When Al2BP2As [P3m1] (-0.5% biaxial strain in the (10-10) plane) is calculated with HSEsol, the calculated Eg is 1.62 eV.
Experiment gives unstrained AgAlO2 (Pna21) a band gap of 2.8 eV (powder). When β-AgAlO₂ ([001]–[010] shear strain: +3.6%) is calculated with DD-RSH-CAM (remark: doubtful: differences from other cells or methods may come from unequal k-meshes, smearings or other settings), the calculated Eg is 3.96 eV.
When Ag₂SnGeBr₆ [R3] ([0001] axis strained by -4.5%, remaining dimensions unchanged) is calculated with PBEsol, the calculated Eg is 1.77 eV.
In the lab, Ni3Si (Pm-3m) shows a band gap of 0 eV (metallic, no gap). When Ni3Si [Fm-3m] is calculated with PBEsol+SOC, the calculated Eg is 0.00 eV.
When PNO [I212121] (-0.8% uniaxial strain along [100]) is calculated with HSE06, the calculated Eg is 6.72 eV.
Experiment gives MgMoO4 (C2/m) an optical gap of 4.97 eV (the energy at which the edge's Urbach tails converge, from 100 to 500 K, by optical absorption, on a single crystal). We ran r2SCANh+SOC on MgMoO4 [P21/c] and found that its calculated Eg is 5.82 eV.
When insoluble anhydrite (CaSO₄) (uniaxial strain ε = -0.8% along [100]) is calculated with LC-ωPBE, the calculated Eg is 13.92 eV.
When Zr₂N₂Se [C2/m] is calculated with DD-RSH-CAM, the calculated Eg is 1.17 eV.